* monoclinic manganese(II) bromide (MnBr2) (space group C2/m, No. 12), +1.6% biaxial strain in the (001) plane, other dimensions held: r2SCAN+rVV10 calculated VBM–CBM gap 2.89 eV [measured: MnBr2 (P-3m1): band gap 5.1 eV (film, 2 layers, 1.7 K, scanning tunnelling spectroscopy)]
* rhombohedral lanthanum aluminate (space group R-3c, No. 167), at 3 GPa: PBEsol static εr 25.3 [measured: LaAlO3 (rhombohedral perovskite, R-3c) at ambient pressure: static permittivity 24 (approximate value)]
* tetragonal Al1 La2 O6 Sc1 (space group I4/m, No. 87): BLYP direction-averaged hole mass mh (harmonic mean) 1.087 m_0
* cubic BaMoO3: MS2 formation energy -2.55 eV per atom [measured: formation enthalpy -1228 kJ/mol (cubic perovskite, powder, 298.15 K, oxygen bomb calorimetry)]
* In2CO (space group P-6m2): PBE wavenumber of the lowest-lying optical phonon at the Brillouin zone centre (negative if imaginary) 106.4 cm⁻¹
* Na2CoAlO4 (space group C2/m): PBEsol calculated VBM–CBM gap 1.08 eV
* KLaIrO4 (space group I4mm): r²SCAN density of states N(E) averaged over approximately EF ± 0.2 eV 0.517 states/eV per atom
* tetragonal Al1 In2 O6 Sc1 (space group P4/mmm, No. 123): PBE cell volume per atom 11.9 Å³/atom
* trigonal ordered Ga0.25Al0.75N (space group P3m1, No. 156), -1.5% biaxial strain in the (0001) plane, other dimensions held: GW (G0W0@PBEsol) calculated Eg (direct) 5.012 eV [measured: Ga0.25Al0.75N (alloy, wurtzite, P63mc): band gap 5.25 eV (film, 300 K, deep-UV photoluminescence)]
* SiSn (space group R-3m): GFN1-xTB (tight binding) cell volume per atom 27.3 Å³/atom
* rhombohedral Hf1 O4 Sn1 (space group R-3m, No. 166): vdW-DF direction-averaged hole mass mh (harmonic mean) 1.123 m_0
* Pb2ZrTiO6 (space group P4mm): PBEsol wavenumber of the lowest-lying optical phonon at the Brillouin zone centre (negative if imaginary) -32.97 cm⁻¹, mean electronic dielectric constant ε∞ 6.736, direction-averaged n(0) 2.595, optical birefringence (extraordinary minus ordinary) -0.081 [measured: PbZr0.5Ti0.5O3 (alloy, P4mm): refractive index 2.54 (film, ellipsometry at 633 nm); PbZr0.5Ti0.5O3 (perovskite, P4mm): electronic permittivity 5.64 (film, spectroscopic ellipsometry)]
* trigonal Nb1 S2 Se2 W1 (space group P3m1, No. 156), -1.6% biaxial strain in the (0001) plane: PBE+D3(BJ) density of states N(E) averaged over approximately EF ± 0.2 eV 0.455 states/eV per atom, strain energy 7.862 meV atom⁻¹, half-trace of the in-plane stress tensor (compression negative) -4.038 GPa
* tetragonal Ag1 In1 (space group P4/mmm, No. 123): SevenNet-l3i5 (machine-learned potential) (remark: doubtful: it relaxed to a cell whose proportions differ from the given one's by over 8%) cell volume per atom 21.3 Å³/atom
* monoclinic Pt1 S2 Se2 W1 (space group C2/m, No. 12): LDA density of states N(E) averaged over approximately EF ± 0.2 eV 0.451 states/eV per atom
* 1T-SnSSe, +1.2% uniaxial strain along [11-20]: PBE+D3(BJ) a 3.758 Å, lattice constant c 5.880 Å, D_calc 5.264 g/cc, mean nearest-neighbour (NN) spacing 2.636 Å, minimum first-shell coordination distance d_min of Se 2.695 Å, longest Se–neighbour distance in the first coordination sphere 2.709 Å
* cubic ordered Mg2Ge0.5Si0.5O4 (space group F-43m, No. 216): LDA (remark: doubtful: it includes the strain energy of another functional's geometry) formation energy -2.91 eV per atom
* tetragonal Fe1 Mn2 Ni1 (space group P4/mmm, No. 123), -2.25% biaxial strain in the (100) plane: MEAM (force field) cell volume per atom 12.1 Å³/atom
* rock-salt SnTe (space group Fm-3m): PET-MAD-S 1.6 (machine-learned potential) cell volume per atom 32.6 Å³/atom [measured: volume 31.55 Å³/atom (diffraction)]
* tetragonal ordered InP0.5As0.5 (space group I-42d, No. 122): r2SCAN+D4 (remark: without LO-TO splitting) highest optical phonon frequency at Γ 324 cm⁻¹
* rhombohedral ordered Cd0.5Hg0.5Se (space group R3m, No. 160), -3% biaxial strain in the (0001) plane: r²SCAN lattice strain Δd/d0 of the (0001) planes 2.815 %
* In4N3As (space group Amm2), +1% biaxial strain in the (010) plane: PBE density of states N(E) averaged over approximately EF ± 0.2 eV 0.124 states/eV per atom, strain energy 1.678 meV atom⁻¹, half-trace of the in-plane stress tensor (compression negative) 1.495 GPa
* trigonal ordered In0.125Ga0.875Se (space group P3m1, No. 156): r2SCAN+D3(BJ) direction-averaged hole mass mh (harmonic mean) 0.318 m_0
* In4As3Sb (space group Pc): PBEsol D_calc 5.615 g/cc, mean nearest-neighbour (NN) spacing 2.655 Å, a 7.586 Å, b 8.786 Å, lattice constant c 7.575 Å, ∠(a, c) of the conventional cell 109.3 deg
* hexagonal Sb2 Ta1 W1 (space group P-6m2, No. 187): MACE-MPA-0 (machine-learned potential) formation energy 0.42 eV per atom
* trigonal F6 Gd1 Sc1 (space group P-3m1, No. 164): SevenNet-l3i5+D3(BJ) (machine-learned potential) K0 94 GPa
* MnCoNi6 (space group P4/mmm), -1.6% biaxial strain in the (001) plane: LDA density of states N(E) averaged over approximately EF ± 0.2 eV 1.263 states/eV per atom, spin polarization ratio near the Fermi energy -54.18 %, largest atomic spin magnetic moment 3.113 μB
* rhombohedral silver indium sulfide (AgInS2) (space group R-3m, No. 166): PBE wavenumber of the lowest-lying optical phonon at the Brillouin zone centre (negative if imaginary) 55.90 cm⁻¹
* In2Ga2PAs3 (space group R3m): PBE a 4.181 Å, lattice constant c 41.05 Å, D_calc 5.008 g/cc, mean nearest-neighbour (NN) spacing 2.500 Å
* CaLa2SnO6 (space group R-3), at 3 GPa: PBEsol (remark: without LO-TO splitting) highest optical phonon frequency at Γ 652 cm⁻¹
* monoclinic ordered Ge0.5Si0.5O2 (space group P21/c, No. 14), +2% uniaxial strain along [001], other dimensions held: PBE direction-averaged hole mass mh (harmonic mean) 1.366 m_0, strain energy 4.081 meV atom⁻¹, uniaxial tensile stress (negative in compression) 7.862 GPa
* rhombohedral ordered InGa0.5Al0.5S3 (space group R3, No. 146): PBE conduction-band effective mass 0.11 m_0